DFT results

When NbBr$_4$ in No. 12 is calculated with optB86b-vdW, the volume is 28.7 Å3/atom. Experimentally, it has a volume of 28.93 Å³/atom (298 K, diffraction).
When Z-phase CrTaN in P4/nmm (double counting: following, kelvin: 600) is calculated with PBEsol+DMFT at 600 K, paramagnetic, the calculated paramagnetic-phase band gap from dynamical mean-field theory is 0.0 eV, the mass renormalisation factor within DMFT is 1.2, the Sommerfeld parameter γ per f.u. in dynamical mean-field theory (DMFT) is 2.6 mJ/(mol K²), the largest long-lived local moment along one axis in paramagnetic DMFT is 0.1 μ_B and the maximum DMFT instantaneous local moment √⟨m_z²⟩ is 1.87 μ_B.
When Cs$_4$BaS$_3$ in No. 63 is calculated with PBE, the magnetic moment is 0.00 μ_B/atom.
When Rh14B5 in Cm is calculated with r2SCAN, the maximum local magnetic moment is 0.36 μ_B, the magnetisation μ$_{0M}$ is 0.19 T, the magnitude of the spin polarization at the Fermi level is 9 % and the magnetic energy difference ΔE = E$_{other}$ − E$_{FM}$ (lowest-energy other order) is 1 meV per magnetic atom.
We ran r2SCAN on cubic perovskite KMnF$_3$ and found that its formation enthalpy is -3.00 eV per atom.
When KAgHgTeSe in Cmc21 is calculated with r2SCAN+rVV10, the magnetic moment is 0.00 μ_B/atom.
When PdRb2I5 in P4/mmm is calculated with r2SCAN+rVV10, the volume is 42.1 Å3/atom.
We ran r2SCAN on Ta$_6$NiGe in No. 200 (no spin) and found that its calculated electronic band gap is 0.00 eV.